Computed values

A (110) slab of MgHf₂In₃ (P4/mmm) (4.4 Å slab) was studied in DFT-LDA, where its electronic density of states near the Fermi level (within about 0.2 eV) equals 1.080 states/eV per atom. Within rVV10, the neutral V_Li defect in Li₂PdBr₆ (P-31m) (27-atom supercell) is found to have a M_tot per cell of 0.999 Bohr magnetons and a maximum site-projected spin moment of 0.115 Bohr magnetons. SrMg₈Ir₄ (I4/mmm) was studied in r²SCAN, where its electronic density of states near the Fermi level (within about 0.4 eV) equals 0.649 states/eV per atom. Within GGA-PBEsol, Hf substituting for Sc in MgScCrS4 (Imma) (1 in 4) is found to have a substitution energy of 1.0 eV. The neutral V_Hf defect (site 2 of 3) in Hf₃ZrS₆Se₂ (P3m1) (48-atom host supercell, chemical potentials taken from the elemental phases) was studied in r2SCAN+D3(BJ), where its ΔE_f equals 8.0 eV. PuPd₅Al₂ (C2/m) was studied in GGA-PBEsol, where its electronic density of states near the Fermi level (within about 0.4 eV) equals 1.134 states/eV per atom and its maximum site-projected spin moment equals 4.662 Bohr magnetons. The (001) surface of Rh8Co (I4/mmm) (7.5 Å film) was studied in GGA-PBEsol (remark: not the ground state), where its magnetic moment per atom equals 0.3 Bohr magnetons per atom. The Y_Sr defect (9-fold site) in Sr₂CuFeO₃S (P4/nmm) (25% Y substitution) was studied in r2SCAN+rVV10, where its electronic density of states near the Fermi level (within about 0.4 eV) equals 0.177 states/eV per atom, its spin polarization around the Fermi energy equals -69.60 %, its M_tot per cell equals 8.628 Bohr magnetons and its maximum site-projected spin moment equals 3.592 Bohr magnetons. The Ge_Sb defect in Sr₄SbP₂ (I-42d) (1 in every 4 substituted) was studied in r2SCAN+rVV10, where its substitution energy equals 1.7 eV. The Hf_Pd defect in B2 PdCu (Pm-3m) (1 in every 16 substituted) was studied in r²SCAN (remark: doubtful: the average over energy may be far from the value at the Fermi level itself, and can even change the other way), where its electronic density of states near the Fermi level (within about 0.4 eV) equals 0.383 states/eV per atom. TaNb₃Ir₈ (P1) was studied in OFR2, where its electronic density of states near the Fermi level (within about 0.4 eV) equals 0.679 states/eV per atom. Within PET-OMAD-S (machine-learned potential), hafnium(IV) oxide (C2/m) is found to have an atomic volume of 14 Å^3/atom. As measured, HfO2 (P21/c) has a volume of 11.53 Å³/atom (diffraction). Within r²SCAN, the Bi_Sn defect in Ti₂Sn (P6₃/mmc) (1 in every 12 substituted) is found to have a substitution energy of 0.9 eV. Within HSE, TiVInC (P-3m1) is found to have an electronic density of states near the Fermi level (within about 0.4 eV) of 0.403 states/eV per atom. Within WC, Ag substituting for Zn in Ni6Zn2C (Fm-3m) (1 in 8) (remark: doubtful) is found to have an electronic density of states near the Fermi level (within about 0.4 eV) of 0.675 states/eV per atom. A neutral Co-on-Ti antisite in Ti6Co7Al16 (Fm-3m) (29-atom cell, from the pure elements) was studied in BLYP (remark: doubtful: it includes the strain energy of another functional's geometry), where its ΔE_f equals -0.3 eV. Within HSE, Mo substituting for Cr in Sc2CrH6 (Fm-3m) (1 in 4) is found to have a calculated width of the largest electronic gap close to E_F of 1.437 eV and a calculated highest occupied to lowest unoccupied eigenvalue gap of 1.437 eV. A (001) slab of WCo₈ (I4/mmm) (3.5 Å slab) was studied in HSEsol (remark: doubtful), where its vacuum work function equals 4.4 eV. Ta substituting for Sc in thortveitite (Sc2Si2O7) (C2/m) (1 in 6) was studied in r²SCAN, where its calculated width of the largest electronic gap close to E_F equals 4.027 eV and its calculated highest occupied to lowest unoccupied eigenvalue gap equals 0.310 eV. A neutral Al vacancy (site 4 of 5) in Ti4CuAl5 (P3m1) (40-atom cell) was studied in r²SCAN, where its electronic density of states near the Fermi level (within about 0.4 eV) equals 0.741 states/eV per atom. TaNb₂W₈ (C2/m) was studied in PET-MAD-S 1.6 (machine-learned potential) (remark: without LO-TO splitting), where its highest Γ-point phonon frequency equals 225 cm^-1. Within r2SCAN+SOC, the Mg_Cu defect (site 1 of 2) in enargite-type Cu₃SbS₄ (1 in every 12 substituted) is found to have an electronic density of states near the Fermi level (within about 0.4 eV) of 0.296 states/eV per atom. Within r²SCAN, Al substituting for Zn in Mg3AuZn2 (P4/mmm) (1 in 8) is found to have a substitution energy of 0.2 eV. The Au_Sn defect in 1T-stannic selenide (1 in every 9 substituted) was studied in GGA-PBEsol (remark: doubtful: the cells may differ in a second way, such as a distortion that only some of them made, so their differences needn't come from the stated change), where its calculated width of the largest electronic gap close to E_F equals 0.432 eV and its calculated highest occupied to lowest unoccupied eigenvalue gap equals 0.000 eV. When undoped SnSe2 (P-3m1) is measured, the band gap is 1.02 eV. The As_Sb defect (site 1 of 3) in BiSb₃S₆ (P2₁/m) (5.56% As substitution) was studied in HSEsol, where its calculated width of the largest electronic gap close to E_F equals 1.399 eV and its calculated highest occupied to lowest unoccupied eigenvalue gap equals 1.399 eV. Ca substituting for Pt in PtS (P42/mmc) (1 in 16) was studied in HSE, where its substitution energy equals -1.9 eV. Within PET-OMat-S (machine-learned potential), a neutral Cu interstitial in Sc5Cu2 (C2/c) (28-atom cell, Cu-rich) is found to have a ΔE_f of 0.1 eV. The (001) surface of YNiO3 (Pnma) (5.1 Å film) was studied in r²SCAN, where its electron affinity (EA) equals 5.6 eV. Ta₅Nb₆Pd (Immm) was studied in r²SCAN, where its electronic density of states near the Fermi level (within about 0.4 eV) equals 0.981 states/eV per atom. NaTl₂CrCl₆ (P-3m1) was studied in r²SCAN, where its magnetic moment per atom equals 0.3 Bohr magnetons per atom. A (001) slab of SnN₂ (Pa-3) (5.1 Å slab) was studied in HSE12s, where its IP equals 4.7 eV. Within HSE, a (11-20) slab of Hf₁₀Ga₆N (P-31m) (7.9 Å slab) is found to have a calculated energy gap of 0.0 eV.